Benchmark for Gd4C2Br3 (Pnma)

Volume. Calculations give 23.31 Å³/atom with r2SCAN meta-GGA. Measurements give 22.88 Å³/atom (diffraction).